Simulation summary

1. ScClF2 (P4/mmm): r2SCAN theoretical bandgap 4.33 eV
2. berlinite (aluminium phosphate): r2SCAN ion-clamped dielectric constant (r²SCAN) 2.32; vs experiment: electronic permittivity 2.32 (in the basal plane, optical value quoted from Weber's handbook)
3. Hf-Ta-Os compound HfTaOs2 (Fm-3m): r2SCAN magnetic moment per atom 0.00 Bohr magnetons per atom
4. cesium triiodide (CsI3) (Pnma): r2SCAN+rVV10 theoretical direct gap E_g^dir 2.13 eV; vs experiment: band gap 1.79 eV (single crystal)
5. magnesium antimonate (MgSb2O6) (P-31m): PBE ρ 5.51 g/cc, E_compound − E_competing phases 51 meV per atom, cohesive energy 4.50 eV atom⁻¹; vs experiment: MgSb2O6 (byströmite, P42/mnm): density 5.99 g/cm³ (calculated from X-ray cell)
6. potassium strontium niobium oxide (KSrNb2O6) (Fm-3m): r2SCAN atomic volume 12.9 Å³/atom
7. Na4Li3Mo3O12Cl (P-43n): r2SCAN highest piezoelectric coupling k² for thickness-longitudinal vibration 0.1 %, maximum longitudinal piezoelectric strain coefficient 1.4 pC/N, maximum longitudinal piezoelectric stress coefficient 0.04 C m⁻², largest thin-film transverse piezoelectric coefficient e31,f 0.04 C m⁻², highest longitudinal piezoelectric g constant 35.9 mV m/N, maximum piezoelectric energy-harvesting FOM (e31,f)²/(ε_0ε_r) 0.0 GPa
8. iron germanide (Fe3Ge) (Pm-3m), transition: Curie: PBE force theorem, mean field mean-field Curie temperature from the magnetic force theorem 1320 K
9. YB2C (P42/mbc): r2SCAN+rVV10 magnetic moment per atom 0.00 Bohr magnetons per atom
10. rutile GeO2 (P42/mnm), start: r²SCAN: G0W0@r2SCAN smallest direct quasiparticle gap from G0W0 on top of r2SCAN 4.41 eV, energy of the minimum direct gap above E_g in r²SCAN-based G₀W₀ 0.00 eV; vs experiment: band gap 4.68 eV (rutile, 10 K, optical absorption)
11. Ta-V-Re compound TaVRe2 (Fm-3m): r2SCAN ρ 16.66 g/cc, E_compound − E_competing phases 62 meV per atom, cohesive energy 7.34 eV atom⁻¹, electronic DOS g(E_F) 0.27 per eV per atom
12. lithium iodide (LiI) (P63mc): r2SCAN, of the electrons alone, at long wavelengths birefringence Δn 0.010, real part of the refractive index 1.752; vs experiment: LiI (NaCl type, Fm-3m): refractive index 1.96 (single crystal, at 470 nm)
13. cesium aluminum chloride (Cs3AlCl6) (Fm-3m): time-dependent LDA energy of the dominant peak in the electron energy-loss spectrum from time-dependent DFT 21.5 eV
14. Te7O12F4 (C2): r2SCAN+rVV10 atomic volume 15.1 Å³/atom
15. magnesium beryllium chloride (MgBe2Cl6) (C2): r2SCAN+rVV10 E_compound − E_competing phases 48 meV per atom
16. BaSr2Ge2N2 (P21/m): r2SCAN+rVV10 enthalpy of formation -0.85 eV atom⁻¹
17. Mg-Ag-Zn compound MgAg5Zn4 (P21): r2SCAN imaginary part of the interband dielectric function averaged over 800–2500 nm 66.2, average C_abs/V of a small sphere in water (λ = 700–1350 nm) 2.8 μm² per μm³, average C_abs/V of a small sphere in water (λ = 400–700 nm) 10.1 μm² per μm³
18. calcium palladium titanium oxide (Ca2PdTiO6) (P21/m): r2SCAN (remark: without LO-TO splitting) maximum zone-center phonon frequency (no LO-TO splitting) 764 cm-1
19. NaAlSiO4 (I-4): PBEsol enthalpy of formation -2.75 eV atom⁻¹; vs experiment: NaAlSiO4 (nepheline, P63): formation enthalpy -497 kcal/mol, or -3.079 eV/atom (298 K)
20. MgB2C2 (I4/mcm): r2SCAN enthalpy of formation -0.08 eV atom⁻¹
21. strontium copper beryllium arsenide (Sr3Cu2Be2As4) (P-3m1): r2SCAN atomic volume 21.1 Å³/atom
22. cesium rubidium chloride (CsRbCl2) (Pmma): the Bethe-Salpeter equation (on r2SCAN's bands) total oscillator strength of the lowest bright exciton 2.47 per nm³, E(S_1) − E(T_1) 143.1 meV, oscillator strength of the first bright exciton along its strongest polarization direction 7.4 per nm³, lowest singlet exciton binding energy from the Bethe–Salpeter equation 0.932 eV, splitting between the lowest singlet and the lowest bright exciton 42 meV, splitting between the lowest singlet and the first non-dark singlet 42 meV
23. Zr5NiBi3 (P63/mcm): r2SCAN+rVV10 enthalpy of formation -0.54 eV atom⁻¹
24. sodium carbonate (Na2CO3) (Cc): r2SCAN atomic volume 11.2 Å³/atom; vs experiment: Na2CO3 (C2/m): volume 11.52 Å³/atom (diffraction)
25. V3BN (Cmcm): r2SCAN minimum over directions of the r2SCAN phonon-limited resistivity ρ at 300 K 21.23 μΩ·cm, ratio of the largest to the smallest principal resistivity calculated with r2SCAN 2.03, Ziman resistivity ρ_e-ph at T = 77 K 1.75 μΩ·cm, r2SCAN phonon-limited TCR at 300 K 0.454 % per K, r2SCAN Drude scattering time τ at 300 K 11.9 fs, plasma energy ħω_p (r2SCAN) 3.64 eV
26. potassium lanthanum niobium oxide (KLaNb4O12) (Amm2): r2SCAN ρ 4.96 g/cc, E_compound − E_competing phases 33 meV per atom, cohesive energy 6.61 eV atom⁻¹
27. lutetium copper carbide (Lu3CuC4) (Immm): r2SCAN, from the optical spectrum ħω_p (Drude) 3.40 eV
28. RhS2 (Pa-3): PBEsol logarithmic average phonon frequency ω_log 17.8 meV, clean-limit London penetration depth 74 nm, clean-limit coherence length 8 nm, relative spread of the superconducting gap Δ_k across the Fermi surface 58 %, product λ⟨ω²⟩ of EPC constant and mean square phonon frequency 676 meV²
29. Be2W2BN5 (R3m): r2SCAN ρ 9.35 g/cc, E_compound − E_competing phases 88 meV per atom, cohesive energy 6.29 eV atom⁻¹
30. KSnP (P63mc): r2SCAN+rVV10 ρ 3.60 g/cc, cohesive energy 3.11 eV atom⁻¹
31. SiCH2Br2 (C2/m): r2SCAN+rVV10 atomic volume 19.6 Å³/atom
32. IClF2 (Pnma): r2SCAN+D4 magnetic moment per atom 0.00 Bohr magnetons per atom